Computed values

1. half-Heusler HfPdSn in F-43m: r²SCAN calculated lowest direct bandgap 1.580 eV
2. ordered Mg3As1.5P0.5 in R-3m: PBEsol electron band mass 0.10 m0
3. ordered Ta0.5Nb0.5P in Imm2, +4.5% uniaxial strain along [010]: PBEsol volume 15.8 Å^3/atom
4. ordered Zr0.5Ti0.5N in P4/mmm: PBEsol (remark: doubtful: it includes the strain energy of another functional's geometry) ΔH_f -1.89 eV per atom
5. ordered GeS0.25Se0.75 in Pm, at 2 GPa: rev-vdW-DF2 (remark: doubtful) directional harmonic mean hole mass ⟨1/m_h*⟩⁻¹ 0.390 m0
6. HgCd2SeTe2 in I-4m2: TASK directional harmonic mean hole mass ⟨1/m_h*⟩⁻¹ 0.200 m0
7. HfFeSe in F-43m, +2.4% uniaxial strain along [111]: LDA DOS at the Fermi level 0.115 states/eV per atom
8. lead zirconium tin oxide (Pb2ZrSnO6) in Amm2: PBEsol volume 14.1 Å^3/atom
9. Ga2YBN4 in P3m1: HSE06 calculated lowest direct bandgap 2.653 eV
10. lanthanum scandium aluminum oxide (La2ScAlO6) in I4/m, +1% biaxial strain in the (100) plane: PBEsol cell length c 7.931 Å, ρ 6.169 g/cm^3, average nearest-neighbor distance 2.040 Å, smallest first-neighbour distance of scandium 2.060 Å, longest Sc–neighbour distance in the first coordination sphere 2.078 Å, strain perpendicular to the (100) plane -0.754 %
11. Hg2SnSe2Te in Immm: PBEsol volume 25.2 Å^3/atom
12. PtSSe, nanosheet: PBE (remark: doubtful) electron affinity χ 4.87 eV
13. ordered Ta0.5Nb0.5As0.5P0.5 in Imm2, -1.6% biaxial strain in the (100) plane: PBEsol E_strain 8.793 meV per atom, mean in-plane stress (negative in compression) -5.298 GPa
14. SnCs2Cl3I3 in R3m: PBEsol0 calculated energy gap 2.36 eV
15. Zn2NCl in P3m1, +2% biaxial strain in the (0001) plane: PBE+D3(BJ) strain perpendicular to the (0001) plane -1.005 %
16. GeAlAsSe in P4/mmm: LDA N(E) within ~0.2 eV of E_F 0.204 states/eV per atom, Fermi-surface average of v_F 9.225 10⁵ m/s
17. rock-salt HfN in Fm-3m: PBE C44 113.8 GPa, Poisson's ratio (Voigt–Reuss–Hill average) 0.260, longitudinal sound velocity v_l (polycrystalline) 5.880 km/s, isotropic aggregate V_S 3.347 km/s, elastic-constant Debye temperature T_D 490.6 K; vs expt.: C44 150 GPa (rock salt), Poisson's ratio 0.25 (cubic), Debye temperature 421 K (calorimetric)
18. ordered CsTlI1.5Cl1.5 in R3m, -1% biaxial strain in the (0001) plane: LDA electron band mass 0.20 m0
19. intermetallic TiNbCo4 in F-43m, -0.75% biaxial strain in the (001) plane: SevenNet-l3i5 (machine-learned potential) volume 12.4 Å^3/atom
20. β-gallium oxide in C2/m, +1% uniaxial strain along [010]: GFN1-xTB (tight binding) volume 11.2 Å^3/atom; vs expt.: unstrained Ga2O3 (C2/m): volume 10.44 Å³/atom (273 K, diffraction)
21. 1T-PtSe2 in P-3m1: rev-vdW-DF2 calculated energy gap 0.00 eV; vs expt.: PtSe2 (1T, P-3m1): band gap 0.62 eV (film, bilayer, scanning tunneling spectroscopy)
22. HfSSe in P3m1, +0.5% biaxial strain in the (0001) plane: PBE+D3(BJ) volume 23.0 Å^3/atom
23. Zr3CN2 in P-3m1, +2.25% uniaxial strain along [1-100]: PBEsol volume 12.3 Å^3/atom
24. Sn2SSe3 in C2: LAK (remark: doubtful: it includes the strain energy of another functional's geometry) ΔH_f -0.38 eV per atom
25. Pb2CuTlO5 in P4/mmm: AM05+U calculated energy gap 0.00 eV
26. ordered GaSb0.25As0.5P0.25 in P-42m: GW (G0W0@PBE) calculated energy gap 0.75 eV
27. tetragonal magnesium fluoride: PET-OMat-S+D3(BJ) (machine-learned potential) volume 11.1 Å^3/atom; vs expt.: volume 10.87 Å³/atom (diffraction)
28. cobalt ruthenium silicide (CoRu3Si4) in Pm, at 6 GPa: PET-OMat-S (machine-learned potential) volume 12.8 Å^3/atom
29. spinel cadmium gallate, +2% uniaxial strain along [110]: GFN1-xTB (tight binding) E_strain 1.136 meV per atom, applied uniaxial stress (σ > 0 for tension) 1.446 GPa
30. intermetallic MnCoNi2 in Pmmm, +1% uniaxial strain along [100], other dimensions held: PBEsol N(E) within ~0.4 eV of E_F 1.270 states/eV per atom, max. atomic spin moment m_s 2.784 μ_B, E_strain 1.181 meV per atom, applied uniaxial stress (σ > 0 for tension) 3.563 GPa
31. zirconium carbide (Zr4C3) in R-3m: PBE calculated energy gap 0.00 eV
32. intermetallic Ag2CuIn in P3m1, +4.5% shear strain between [11-20] and [0001]: PET-OMat-S (machine-learned potential) E_strain 3.803 meV per atom, shear stress 1.473 GPa